DFT results

Task: estimate the r2SCAN+rVV10 result for CdBi2 (P-3m1).
Answer: V/N 30.6 Å³ per atom

Q: What does DFT-r2SCAN give for Ti2Pd3Pt3 (P6_3/mmc)?
A: The V/N is 14.9 Å³ per atom.

Task: estimate the DFT-r2SCAN result for Lu2Si2O7 (C2/m).
Answer: V/N 12.5 Å³ per atom
Measurements on Lu2Si2O7 (C2/m) find a volume of 12.51 Å³/atom (293 K, diffraction).

Q: What does DFT-r2SCAN give for Sc5Ge3 (P63/mcm)?
A: The V/N is 20.1 Å³ per atom.

Task: estimate the DFT-r2SCAN result for Mn4Co3 (I4/mmm).
Answer: V/N 11.9 Å³ per atom

Task: estimate the DFT-r2SCAN result for BaAu3Cd2 (Cmcm).
Answer: V/N 24.9 Å³ per atom

Q: What does DFT-r2SCAN give for RhAuSn2 (P-3m1)?
A: The V/N is 20.6 Å³ per atom.

Q: What does DFT-r2SCAN give for TaAlB (Cmcm)?
A: The V/N is 12.4 Å³ per atom.

Q: What does DFT-r2SCAN give for YSc(BO3)2 (R-3)?
A: The V/N is 10.9 Å³ per atom.

Q: What does PBE0 give for orthorhombic perovskite NaTaO3 (Pnma)?
A: The V/N is 11.8 Å³ per atom.
When it is measured, the volume is 11.74 Å³/atom (diffraction).

Q: What does r2SCAN+U give for Cr2P4O13 (P2_1/c)?
A: The V/N is 11.9 Å³ per atom.
Experimentally, it has a volume of 11.81 Å³/atom (diffraction).

Task: estimate the DFT-r2SCAN result for TiCrAs2 (P-3m1).
Answer: V/N 17.1 Å³ per atom

Task: estimate the DFT-r2SCAN result for MnPd2 (Pnma).
Answer: V/N 14.8 Å³ per atom

Q: What does DFT-r2SCAN give for Sr2Zn3Ge (Pmm2)?
A: The V/N is 25.0 Å³ per atom.

Q: What does DFT-r2SCAN give for auricupride (Cu3Au)?
A: The V/N is 13.0 Å³ per atom.
Measurements on it find a volume of 13.08 Å³/atom (diffraction).

Q: What does DFT-r2SCAN give for SbO2F (Cc)?
A: The V/N is 12.5 Å³ per atom.

Task: estimate the DFT-HSE06 result for Ga2SiTe (P-4m2).
Answer: V/N 25.9 Å³ per atom

Q: What does DFT-r2SCAN give for Ba2NiO4 (I4/mmm)?
A: The V/N is 14.6 Å³ per atom.

Q: What does r2SCAN+rVV10 give for Ag2InGaTe4 (I-4)?
A: The V/N is 31.8 Å³ per atom.

Task: estimate the DFT-r2SCAN result for Cu3BSe4 (I-42m).
Answer: V/N 18.5 Å³ per atom

Q: What does DFT-r2SCAN give for CaRhGa6 (P4/mmm)?
A: The V/N is 18.5 Å³ per atom.

Task: estimate the DFT-r2SCAN result for BaSiO3 (Pnma).
Answer: V/N 16.1 Å³ per atom

Task: estimate the r2SCAN+rVV10 result for RbGa(SeO4)2 (P321).
Answer: V/N 15.0 Å³ per atom

Task: estimate the r2SCAN+rVV10 result for LiTlSe (P4/nmm).
Answer: V/N 23.6 Å³ per atom